First-principles data

SrMg2AsSb (P3m1) | PBEsol+D3 | volume: 26 A^3/atom
Mg2Pd3Sb (P-3m1) | PET-OMat-S (machine-learned potential) | volume: 17 A^3/atom
Hf3Si2 (P4/mbm), biaxial ε∥ = -1%, (001) plane | PBEsol | volume: 17 A^3/atom
AgMgSi2Sr (I-4m2) | PBEsol | volume: 20 A^3/atom
wurtzite AlN (P63mc) | rMS-RPBEl | volume: 11 A^3/atom; vs lab value: volume 10.43 Å³/atom (diffraction)
HgPb2S4Sn (Pmm2) | r2SCAN | volume: 25 A^3/atom
Al4Si3GeP4 (Cm) | HSE06 | volume: 21 A^3/atom
Al2Se4Te (I4/m), biaxial ε∥ = +1%, (001) plane | LDA | volume: 25 A^3/atom